First-principles data

Formula, Space group, System, Theory, Remark, Result, lab value
Cs5Co2O7, No. 64, -, r²SCAN+U, -, energy of formation -1.31 eV per atom, -
AgAlCl5, No. 12, -, r²SCAN+rVV10, -, density 2.78 g/cm³; energy above competing phases 49 meV/atom; cohesive energy 3.18 eV/atom, -
Mg5Ni2Mn5O7, No. 123, -, r2SCAN, -, density 5.15 g/cm³; energy above competing phases 44 meV/atom; cohesive energy 4.82 eV/atom; states at Fermi level 0.15 per eV per atom, -
BaPbLaFeO6, P1, -, r²SCAN+U, -, volume 13.9 Å³ per atom, -
Sc2Pt2Al, Immm, no spin, r2SCAN, -, volume 18.2 Å³ per atom, -
BaRh6B4, No. 191, without spin polarization, r2SCAN, -, theoretical band gap 0.00 eV, -
full-Heusler LiPd2Si, -, -, PBE, -, volume 13.2 Å³ per atom, -
CsTlTe2, No. 119, -, r²SCAN+rVV10, -, bulk modulus 23 GPa, -
GdAlBr, No. 164, -, r²SCAN+rVV10, -, net moment 0.00 μB per atom, -
HfNi3H4, No. 121, -, r2SCAN, -, net moment 0.00 μB per atom, -
indium(I) tetrafluoroborate, No. 121, -, HSE06, -, theoretical band gap 5.32 eV, -
ThIrSi, No. 109, -, PBE, -, net moment 0.00 μB per atom, -
CaFeMo2O8, Immm, -, r²SCAN+U, the magnetic order is undecided, largest atomic moment 3.36 μB; magnetisation 0.19 T; lead of parallel spins over the best other order 0.0 meV per magnetic atom, -
Rb2NdScSe4, P-3m1, -, r²SCAN+rVV10, 4f moments left out, net moment 0.00 μB per atom, -
Na2BaWO5, No. 40, -, r2SCAN, -, volume 15.8 Å³ per atom, -
MnV2N3, No. 189, without spin polarization, r2SCAN, -, volume 8.2 Å³ per atom, -
Cs2TlI3, No. 164, -, PBE, -, net moment 0.00 μB per atom, -
Bi2InS4Cl, No. 12, -, r²SCAN+rVV10, -, volume 23.2 Å³ per atom, -
PTeO4F, P-1, -, r²SCAN+D4, -, density 4.21 g/cm³, -
lutetium orthotantalate, No. 52, -, the Bethe-Salpeter equation (on r²SCAN's bands), -, binding energy of the lowest singlet exciton by the Bethe-Salpeter equation 1.087 eV; height of the first bright exciton above the lowest singlet 518 meV; separation of the lowest singlet from the first that isn't dark 0.000 meV; total oscillator strength of the first bright exciton 0.40 per nm³; best-polarised oscillator strength of the first bright exciton 1.2 per nm³; height of the lowest singlet exciton above the lowest triplet 82.3 meV, -
Li3ScO3, No. 167, -, r2SCAN, -, volume 9.9 Å³ per atom, -
EuTiBO5, No. 15, -, the free ion's multiplets, -, free f ion's effective moment at 300 K 3.1 μB, -
ScNi2P2, No. 139, -, isotropic Eliashberg theory in PBEsol, -, superconducting temperature by isotropic Eliashberg theory 0.0 K, -
FeIr3, No. 221, -, PBE, -, density 18.93 g/cm³; energy above competing phases 11 meV/atom; cohesive energy 6.79 eV/atom; states at Fermi level 1.09 per eV per atom, "density = 19.3 g/cm³ (chengdeite, X-ray density)"
MnGeO3, Pnma, -, r2SCAN, -, density 6.05 g/cm³; cohesive energy 4.94 eV/atom, "MnGeO3 (orthopyroxene, Pbca): density = 4.777 g/cm³ (calculated from lattice constants, X-ray diffraction)"
La2MnSiF4, No. 129, -, r²SCAN+U, -, largest atomic moment 4.08 μB; magnetisation 0.00 T; size of the spin polarisation at Fermi level 0.0 %; lead of parallel spins over the best other order -237.1 meV per magnetic atom, -
LaNiAl2, Cmmm, -, r2SCAN, -, volume 20.4 Å³ per atom, -
CaPt2Ge2, No. 129, -, r2SCAN, -, volume 18.7 Å³ per atom, -
caesium manganese chloride, No. 166, -, PBE, -, volume 28.9 Å³ per atom, volume = 27.94 Å³/atom (diffraction)
Na2Ag(CN)3, Cm, -, r2SCAN, -, theoretical band gap 2.96 eV, -
cobalt(IV) oxide, No. 60, -, r2SCAN, -, bulk modulus 264 GPa, -
EuPdZn, No. 62, -, r2SCAN, -, shear modulus 22 GPa; Young's modulus 60 GPa, -